Calculated properties

[DFT-r2SCAN] Na3VCl6 [P21/c]: average volume per atom = 22.5 Å³ per atom
[r2SCAN+D4] AgSe3Ta [Cmcm, #63]: average volume per atom = 21.1 Å³ per atom
[DFT-r2SCAN] As6Rb3Sb [R3m, #160]: average volume per atom = 39.2 Å³ per atom
[DFT-PBE] pyrite-type RuS2: average volume per atom = 15.0 Å³ per atom [measured: volume = 14.72 Å³/atom (diffraction)]
[r2SCAN+rVV10] CoGa2Zn [P42/mnm, #136]: average volume per atom = 14.9 Å³ per atom
[DFT-r2SCAN] IrLiSnTh [F-43m, #216]: average volume per atom = 20.1 Å³ per atom
[DFT-r2SCAN] MgRuSi [P-62m, #189]: average volume per atom = 14.5 Å³ per atom
[DFT-r2SCAN] Li3NiO3 [P312, #149]: average volume per atom = 8.5 Å³ per atom